Q: What does DFT-r2SCAN give for cubic Li2RuAl in Fm-3m, no. 225?
A: The average volume per atom is 12.5 Å³/atom.

Task: estimate the DFT-r2SCAN result for trigonal LiB6N4 in P-3m1, no. 164.
Answer: average volume per atom 9.3 Å³/atom

Task: estimate the DFT-r2SCAN result for orthorhombic CaAl2S4 in Fddd, no. 70.
Answer: average volume per atom 21.9 Å³/atom

Task: estimate the DFT-r2SCAN result for triclinic Li5Ba6Cu5MgGe4Si2S24 in P1, no. 1.
Answer: average volume per atom 22.7 Å³/atom

Task: estimate the DFT-r2SCAN result for monoclinic Y6Hf12Ga4N9 in C2/m, no. 12.
Answer: average volume per atom 16.3 Å³/atom

Q: What does DFT-r2SCAN give for Ta2FeOsAl2 in P4/mmm?
A: The average volume per atom is 14.9 Å³/atom.

Task: estimate the r2SCAN+rVV10 result for monoclinic Hg(HF)2(OH)F in P21/m, no. 11.
Answer: average volume per atom 10.0 Å³/atom

Q: What does DFT-r2SCAN give for orthorhombic Pd5Be4P in Amm2, no. 38?
A: The average volume per atom is 12.2 Å³/atom.

Q: What does r2SCAN+rVV10 give for monoclinic Bi23MoSe30S6 in Cm, no. 8?
A: The average volume per atom is 29.5 Å³/atom.

Q: What does DFT-r2SCAN give for rhombohedral ScHf2TiC4 in R-3m, no. 166?
A: The average volume per atom is 12.0 Å³/atom.

Q: What does DFT-r2SCAN give for cubic LuIn3O6 in Ia-3, no. 206?
A: The average volume per atom is 13.4 Å³/atom.

Task: estimate the DFT-r2SCAN result for trigonal ScRh3Ga2 in P-3m1, no. 164.
Answer: average volume per atom 14.4 Å³/atom

Task: estimate the DFT-r2SCAN result for orthorhombic BaZr6Sn in Cmcm, no. 63.
Answer: average volume per atom 27.2 Å³/atom

Q: What does DFT-r2SCAN give for tetragonal Ta2WB2 in P4/mbm, no. 127?
A: The average volume per atom is 12.2 Å³/atom.

Task: estimate the DFT-r2SCAN result for Pt2Zn in P2/m.
Answer: average volume per atom 14.6 Å³/atom

Q: What does DFT-r2SCAN give for tetragonal Rb3Sr5Ru4MoRe3O32 in P-4, no. 81?
A: The average volume per atom is 15.8 Å³/atom.

Q: What does optB86b-vdW give for TeS2 in P-3m1?
A: The average volume per atom is 24.3 Å³/atom.

Q: What does r2SCAN+U+rVV10 give for monoclinic CuP2O6 in C2/c, no. 15?
A: The average volume per atom is 11.8 Å³/atom.
In the lab, it shows a volume of 11.86 Å³/atom (diffraction).

Q: What does r2SCANh give for orthorhombic BiHf15Ti7IrO48 in Cmm2, no. 35?
A: The average volume per atom is 11.8 Å³/atom.

Task: estimate the DFT-r2SCAN result for hexagonal Hf5Si3N in P63/mcm, no. 193.
Answer: average volume per atom 16.2 Å³/atom

Q: What does DFT-r2SCAN give for tetragonal ScTaN in P4/nmm, no. 129?
A: The average volume per atom is 13.7 Å³/atom.

Task: estimate the r2SCAN+rVV10 result for cubic La4InTe3 in Pm-3m, no. 221.
Answer: average volume per atom 34.1 Å³/atom

Q: What does DFT-r2SCAN give for V9Ru3Au4 in P4mm?
A: The average volume per atom is 14.4 Å³/atom.

Q: What does HSEsol give for orthorhombic SrZnO2 in Pnma, no. 62?
A: The average volume per atom is 13.3 Å³/atom.
In the lab, it shows a volume of 13.90 Å³/atom (diffraction).